Computed values

optB88-vdW predicts that rock-salt SrTe (space group Fm$\bar{3}$m) has a computed band gap of 2.09 eV. Experiment gives SrTe (Fm-3m) a smallest direct gap of 3.6 eV (optical spectroscopy).

DFT-LDA gives 4H-Ag (space group P63/mmc) (-3% biaxial strain in the (0001) plane) (remark: doubtful) an energy relative to the unstrained cell of 27.44 meV/atom.

CHGNet 0.3.0 (machine-learned potential) predicts that cubic Au (space group Fm$\bar{3}$m) has a volume of 18.2 Å³ per atom. In experiments on Au (Fm-3m), the volume is 16.88 Å³/atom (293 K, diffraction).

GGA-PBE gives cubic ZnO (space group F$\bar{4}$3m) (ε$_{biax}$ = -1% in the (001) plane) a hole mass (harmonic mean over directions) of 0.382 m_e. Experimentally, unstrained ZnO (P63mc) has a hole mass of 0.59 m_e (overall value).

GGA-PBEsol predicts that rhombohedral TlYS$_{2}$ (space group R$\bar{3}$m) (with the lattice vectors of KYS$_{2}$) has a lowest optical phonon at the zone centre (negative if imaginary) of 52.71 cm⁻¹.

DFT-LDA predicts that rhombohedral MgAg (space group R$\bar{3}$m) has a density of states within about 0.4 eV of the Fermi level of 0.280 states/eV per atom.

PBEsol on HSE06 bands with spin–orbit coupling predicts that GaBPSb (space group P3m1) (-4.5% uniaxial strain along [0001]) has an electron mobility at 300 K (mean over directions) of 284.6 cm²/(V s), an electron mobility at 300 K (along the stress) of 94.96 cm²/(V s), an electron mobility at 300 K (across the stress, on average) of 379.5 cm²/(V s), a hole mobility at 300 K (mean over directions) of 1830 cm²/(V s), a hole mobility at 300 K (along the stress) of 938.0 cm²/(V s) and a hole mobility at 300 K (across the stress, on average) of 2276 cm²/(V s).

GW (G0W0 from PBEsol) predicts that GeSiC2 (space group P-4m2) has a computed band gap of 2.24 eV.

r2SCAN meta-GGA predicts that trigonal TaVGe (space group P3m1) has a resistivity times mean free path, ρλ (along c) of 18.49 10⁻¹⁶ Ω m².

r2SCAN meta-GGA gives Os (space group P63/mmc) (+1.6% biaxial strain in the (0001) plane) a density of states within about 0.2 eV of the Fermi level of 0.585 states/eV per atom, a mean Fermi velocity of 7.985 10⁵ m/s, an energy relative to the unstrained cell of 19.03 meV/atom and a mean in-plane stress, positive in tension of 13.07 GPa.

r2SCAN meta-GGA gives rock-salt ScSb (space group Fm-3m) a phonon-limited resistivity at 300 K of 16.6 μΩ cm.

r2SCAN meta-GGA predicts that AlB2-type HfB2 (space group P6/mmm) (at 2.5 GPa) (remark: without LO-TO splitting) has a highest zone-center phonon of 825 cm⁻¹.

GGA-PBEsol predicts that tetragonal WIr$_{2}$Cu (space group P4/mmm) has a resistivity times mean free path, ρλ (mean over directions) of 5.919 10⁻¹⁶ Ω m², a resistivity times mean free path, ρλ (in the basal plane) of 5.143 10⁻¹⁶ Ω m², a resistivity times mean free path, ρλ (along c) of 8.483 10⁻¹⁶ Ω m², a Poisson's ratio (Hill average) of 0.292, a longitudinal speed of sound in a polycrystal of 5.020 km/s and a transverse speed of sound in a polycrystal of 2.720 km/s.

GGA-PBE gives ZnSiN2 (space group R3m) an electron effective mass of 0.23 electron masses.

WC gives cubic ZrW$_{2}$ (space group Fd$\bar{3}$m) a density of states within about 0.2 eV of the Fermi level of 0.443 states/eV per atom.

GGA-PBEsol predicts that NaTaN2 (space group R-3m) (remark: doubtful) has a hole mass (harmonic mean over directions) of 0.344 m_e.